Computed values

crystal	symmetry	theory	remark	result	measured
monoclinic ScY₂AlN₄	#10	MACE-MPA-0 (machine-learned potential)	-	enthalpy of formation -1.49 eV atom⁻¹	-
IrCu	P4/nmm	DFT-r2SCAN	-	ab-plane ρ × λ 9.513 10⁻¹⁶ Ω m²; ρλ figure of merit for c-axis transport 11.12 10⁻¹⁶ Ω m²	-
Be2Mg2SeTe3	R3m	PET-OMat-S (machine-learned potential)	-	elastic modulus C44 11.07 GPa; Poisson's ratio (Hill) 0.320; longitudinal sound speed in the polycrystalline material 4.077 km/s; v_t (polycrystal) 2.099 km/s; Debye temperature from elastic constants 234.5 K	-
gray As	-	HSE06+D3(BJ)	without LO-TO splitting	top zone-centre optical mode 265 cm⁻¹	highest zone-centre phonon = 255.7 cm⁻¹ (single crystal, Raman scattering at room temperature)
tetragonal Y₂CuLiC	#123	DFT-PBEsol	-	average volume per atom 18.5 Å3/atom	-
SrCaI3Br	C2/m	MACE-MPA-0+D3(BJ) (machine-learned potential)	-	Hill-averaged shear modulus G_H 5.75 GPa; VRH Young's modulus 15.10 GPa; Γ-point frequency of the computational cell's topmost phonon branch 190.9 cm⁻¹; enthalpy of mixing ΔH_mix from the P2/m end members SrCaI₄ and SrCaBr₄ 0.891 meV per atom; Poisson's ratio (Hill) 0.314	-
rhombohedral LaPt₂Al	#166	vdW-DF2	-	average volume per atom 22.9 Å3/atom	-
cubic Na₃AgBr₃I	#221	SG4	-	direction-averaged optical dielectric constant 3.872; zero-frequency electronic refractive index (directional average) 1.968; birefringence n_∥ − n_⊥ relative to the optic axis 0.000	-